Calculated properties

In experiments on unstrained C2 Pd1 Rb2 (P-3m1), the smallest direct gap is 2.77 eV (powder, diffuse reflectance). Within PBEsol, C2 Pd1 Rb2 [P-3m1] (same cell size and shape as K₂PdC₂) is found to have a computed minimum direct band gap of 1.660 eV.
Within optB88-vdW, Ge2 H3 Na1 O5 [P1] is found to have a computed minimum direct band gap of 1.760 eV.
CaV2O6 [C2/m] (-1.5% biaxial strain in the (001) plane) was studied in HSE06, where its computed minimum direct band gap equals 4.551 eV.
Within vdW-DF3-opt1, GaO [Imm2] is found to have a computed minimum direct band gap of 1.518 eV.
In experiments on WSe2 (P63/mmc), the smallest direct gap is 1.73 eV (2H). 2H-WSe2 [P63/mmc] was studied in evGW@r2SCAN, where its computed minimum direct band gap equals 2.092 eV.
Ba1 Li1 P1 [P4/nmm] (same cell size and shape as LiBaAs) was studied in r2SCAN, where its computed minimum direct band gap equals 0.727 eV.
Within mBJ, Ge1 La1 N1 O2 [Imma] is found to have a computed minimum direct band gap of 2.111 eV.
Se1 Te2 Zn3 [Pmm2] was studied in rev-vdW-DF2, where its computed minimum direct band gap equals 0.668 eV.